First-principles data

We ran DFT-LDA on the (100) facet of SrMgHfPt2 [I-4m2] (6.5 Å thick layer) (remark: doubtful: it includes the strain energy of another functional's geometry) and found that its surface formation energy is 1.5 J m⁻². When the (11-20) facet of Ba2SrZn2Ga2 [R-3m] (9.0 Å thick layer) is calculated with optB88-vdW, the DOS near EF (about ±0.2 eV) is 0.810 states/eV per atom. When a neutral V interstitial in Ba3Hf2VO9 [P-3m1] (30-atom cell) is calculated with SOGGA, the spin polarization P close to the Fermi level is 77.72 %, the total spin moment ms of the cell is 6.634 Bohr magnetons and the maximum spin magnetic moment on a single atom is 2.445 Bohr magnetons. When a Hf-for-Ti substitution (site 1 of 2) in Ti2TaNbC4 [P4mm] (on 1 of 8 sublattice sites) is calculated with r2SCAN meta-GGA, the ΔE_sub is 0.1 eV. We ran DFT (PBEsol) on the (010) facet of La3As2S [Immm] (9.0 Å thick layer) and found that its surface formation energy is 0.7 J m⁻². We ran r2SCAN+D3(BJ) on a Se-for-N substitution in pyrite-type GeN2 [Pa-3] (on 1 of 16 sublattice sites) and found that its ΔE_sub is 6.5 eV. We ran HSE06 hybrid DFT on W substituting for Ir in L12 TiIr3 [Pm-3m] (1 in 24) and found that its DOS near EF (about ±0.4 eV) is 0.456 states/eV per atom. We ran HSE06 hybrid DFT on a W-for-Ta substitution in BaTa2O6 (barium metatantalate) [C2/m] (on 1 of 12 sublattice sites) and found that its ΔE_sub is 3.8 eV. When Ca4Cu [P-421c] is calculated with DFT (PBEsol), the formation enthalpy is 0.0 eV/atom. We ran r2SCAN meta-GGA on the (010) facet of K3Na2I5 [Immm] (10.3 Å thick layer) and found that its theoretical lowest direct band-gap energy E_dir is 4.577 eV. When the (010) facet of Ca3Mg2In2 [Immm] (10.0 Å thick layer) is calculated with BLYP, the theoretical band gap Eg is 0.0 eV. When a neutral La-site vacancy in double perovskite LiLa2RuO6 (40-atom simulation cell, with respect to the elemental phases) is calculated with r2SCAN+D3(BJ) (remark: not the ground state; doubtful: it includes the strain energy of another functional's geometry), the formation enthalpy is 12.0 eV. When a Sb-for-Se substitution in a sheet of Ga4TeSeS2 (on 1 of 4 sublattice sites) is calculated with DFT (PBEsol), the total spin moment ms of the cell is 1 Bohr magnetons and the maximum spin magnetic moment on a single atom is 0.173 Bohr magnetons. We ran TASK on a Co-for-Si substitution (6-fold site) in benitoite-type BaSi4O9 (on 1 of 8 sublattice sites) and found that its total spin moment ms of the cell is 5 Bohr magnetons and its maximum spin magnetic moment on a single atom is 3.419 Bohr magnetons. We ran TM on the (001) facet of BaAu2SiSe4 [I222] (4.1 Å thick layer) and found that its theoretical lowest direct band-gap energy E_dir is 2.103 eV. We ran PET-OMAD-S (machine-learned potential) on a Zr-for-Sc substitution in Sc2NO [R-3m] (on 1 of 26 sublattice sites) and found that its ΔE_sub is 0.7 eV. When the (110) facet of MnRu2As [Fm-3m] (6.3 Å thick layer) is calculated with r2SCAN meta-GGA, the surface formation energy is 1.5 J m⁻². When TiNb2CN2 [I4/mmm] is calculated with rev-vdW-DF2 (remark: doubtful: it includes the strain energy of another functional's geometry), the formation enthalpy is -1.2 eV/atom. We ran MS-PBEl on Sc6Zn5Si [Cmmm] and found that its DOS near EF (about ±0.4 eV) is 0.655 states/eV per atom. We ran r2SCAN meta-GGA on a Cd-for-In substitution (site 1 of 2) in In2Ga3Al3P8 [Pm] (on 1 of 4 sublattice sites) and found that its a is 6.847 Å, its unit-cell edge length b is 3.902 Å, its lattice parameter c is 13.12 Å, its average distance from the impurity site to the 4 nearest atoms is 2.519 Å and its volumetric strain based on volume per atom is -0.239 %. As measured, Fe3Ge (P63/mmc) has a volume of 12.21 Å³/atom (diffraction). When Fe3Ge [Fm-3m] is calculated with DFT (PBEsol), the volume per atom is 11 Å3/atom. When the (010) facet of orthorhombic MnNiGe [Pnma] (5.4 Å thick layer) is calculated with DFT (PBEsol), the work function φ is 4.7 eV. When a vanadium-for-Mo substitution in MoAl12 [Im-3] (on 1 of 4 sublattice sites) is calculated with PET-MAD-S 1.6 (machine-learned potential), the ΔE_sub is 0.4 eV. We ran r2SCAN+SOC on a Mg-for-In substitution (site 1 of 2) in Ca2In3 [Fdd2] (on 1 of 18 sublattice sites) and found that its DOS near EF (about ±0.4 eV) is 0.468 states/eV per atom.